ordered Ga0.6Al0.4Sb [R3m]
functional: PET-MAD-S 1.6 (machine-learned potential)
atomic volume: 29.2 Å^3/atom

As2 In4 P1 Sb1 [Cm]
functional: PBEsol
atomic volume: 28.8 Å^3/atom

lithium arsenide [P6/mmm]
functional: PBEsol
atomic volume: 21.3 Å^3/atom
experiment: Li3As (P63/mmc): volume = 16.27 Å³/atom (diffraction)

Pb1 Pt1 [P6_3/mmc]
functional: r²SCAN
atomic volume: 22.4 Å^3/atom
experiment: volume = 21.49 Å³/atom (diffraction)

delta-niobium nitride
functional: PBEsol
atomic volume: 10.4 Å^3/atom
experiment: volume = 10.47 Å³/atom (diffraction)

aluminum nitride [Fm-3m], -3% biaxial strain in the (110) plane
functional: MEAM (force field)
atomic volume: 8.1 Å^3/atom
experiment: unstrained AlN (P63mc): volume = 10.43 Å³/atom (diffraction)

Al4Se3S [P3m1]
functional: PET-OMAD-S+D3(BJ) (machine-learned potential)
atomic volume: 22.6 Å^3/atom

Cd1 S3 Zn2 [P3m1], -1.2% biaxial strain in the (0001) plane
functional: PBE
atomic volume: 21.7 Å^3/atom

Sn2GeSeTe2 [P-3m1], +0.8% biaxial strain in the (0001) plane
functional: PBEsol
atomic volume: 27.7 Å^3/atom

N6 Nb4 V1 Zr1 [P3m1], at 12 GPa
functional: PET-OMat-S (machine-learned potential)
atomic volume: 10.4 Å^3/atom

As1 B1 In1 Sb1 [Pmm2]
functional: MACE-MPA-0 (machine-learned potential)
atomic volume: 22.8 Å^3/atom

sinoite (disilicon dinitride oxide)
functional: PET-OMat-S (machine-learned potential)
atomic volume: 12.2 Å^3/atom
experiment: volume = 11.81 Å³/atom (diffraction)

ordered Mg0.2Zn0.8O [I-4m2], -1.5% uniaxial strain along [001]
functional: r²SCAN
atomic volume: 11.8 Å^3/atom

Ba1 In6 Zr1 [P4/mmm], +1% uniaxial strain along [001]
functional: revPBE
atomic volume: 28.0 Å^3/atom

Ga3AlN4 [Amm2], at 1.5 GPa
functional: PBEsol
atomic volume: 11.1 Å^3/atom

Ti2CN [R-3m]
functional: SevenNet-l3i5 (machine-learned potential)
atomic volume: 9.9 Å^3/atom

ordered AlAs0.25Sb0.75 [Amm2]
functional: PET-MAD-S 1.6 (machine-learned potential)
atomic volume: 27.8 Å^3/atom

CuInO2 [P4mm], at 8 GPa
functional: PBE+D3(BJ)
atomic volume: 11.4 Å^3/atom
experiment: CuInO2 (R-3m) at ambient pressure: volume = 13.60 Å³/atom (diffraction)

Co1 Ge1 Ni1 Si1 [Pmn2_1], -1.2% biaxial strain in the (001) plane
functional: LDA
atomic volume: 11.7 Å^3/atom

N2 Ru1 W1 [Cc]
functional: r²SCAN
atomic volume: 10.6 Å^3/atom

Ge2 Rh2 Y1 [I4/mmm]
functional: MACE-MPA-0 (machine-learned potential)
atomic volume: 17.8 Å^3/atom
experiment: volume = 17.18 Å³/atom (diffraction)

GaAl3N4 [Cm], Cm order with 46% unlike pairs
functional: r²SCAN
atomic volume: 10.6 Å^3/atom

Pb4 Se5 Sn1 [I4/mmm]
functional: PBEsol
atomic volume: 28.0 Å^3/atom

C15 Be2Ta, at 3 GPa
functional: PET-OMAD-S (machine-learned potential)
atomic volume: 11.1 Å^3/atom